Computed values

Task: estimate the r2SCAN+rVV10 result for SnSr2S3F2 (space group Pnma).
Answer: volume 20.6 A^3/atom
As measured, SnSr2S3F2 (Pnma) has a volume of 20.79 Å³/atom (diffraction).

Task: estimate the revPBE+D3 result for rock-salt UN.
Answer: magnetic moment per atom 0.60 μ_B/atom

Task: estimate the r2SCAN0 result for pyrope (Al2Mg3Si3O12).
Answer: C33 318 GPa, C44 97.6 GPa and C66 97.6 GPa
Measurements on it find a C44 of 91.6 GPa (pyrope, garnet, single crystal, 298 K).

Q: What does G0W0 from HSE06 give for Li2Mo2O11Se2 (space group Pmn2_1) (structure relaxed at the r²SCAN level)?
A: The computed Eg^dir is 5.08 eV.

Q: What does PBE0 give for rock-salt SmS (space group Fm-3m) (4f electrons treated as valence)?
A: The volume is 26.8 A^3/atom.
Experimentally, it has a volume of 23.15 Å³/atom (diffraction).

Task: estimate the HSE06 result for zinc-blende BN.
Answer: rigidity modulus μ of the isotropic aggregate 413 GPa, effective isotropic Young modulus Y 923 GPa, Poisson's ratio (polycrystalline average) 0.119, C11 841 GPa, C12 186 GPa and C13 186 GPa
In experiments on it, the shear modulus is 409 GPa (cubic), the Young's modulus is 850 GPa (cubic, ceramic, 298 K), the Poisson's ratio is 0.12 (single crystal, dense-aggregate value from single-crystal elastic constants), the C11 is 820 GPa (cubic, 298 K) and the C12 is 190 GPa.

Q: What does HSE06 give for C40 TaSi2 (space group P6422)?
A: The volume is 14.3 A^3/atom.
In the lab, it shows a volume of 14.47 Å³/atom (diffraction).

Task: estimate the HSE06 result for ZnB12O24H10 (space group P2_1/c).
Answer: heat of formation -2.03 eV atom⁻¹

Q: What does r2SCAN+D3 give for CeS (space group Fm-3m)?
A: The C33 is 208 GPa, the C44 is 26.7 GPa and the C66 is 26.7 GPa.

Task: estimate the revPBE result for D022 VPt3 (space group I4/mmm).
Answer: volume 15.2 A^3/atom
As measured, it has a volume of 14.58 Å³/atom (diffraction).

Q: What does r2SCAN give for L12 Pt3Cr (space group Pm-3m)?
A: The volume is 15.0 A^3/atom.
As measured, it has a volume of 14.52 Å³/atom (diffraction).

Q: What does optB86b-vdW give for anglesite (PbSO4) (space group Pnma)?
A: The volume is 13.3 A^3/atom.

Q: What does rev-vdW-DF2 give for cubic double perovskite WZnBa2O6?
A: The computed Eg is 3.01 eV.

Task: estimate the r2SCAN+D3 result for SnTl2S3 (space group C2/m).
Answer: heat of formation -0.51 eV atom⁻¹

Q: What does r2SCAN give for Nb2AlC MAX phase (space group P63/mmc) (remark: the same as without the splitting, since it is a metal in r²SCAN)?
A: The maximum phonon frequency at Γ with the non-analytical term correction is 634 cm⁻¹.

Task: estimate the LAK result for Co2SiO4 (space group Pnma).
Answer: spin magnetic moment of Co 2.62 Bohr magnetons
Measurements on it find an ordered moment of 3.3 μB (orthorhombic, for Co, 4.2 K).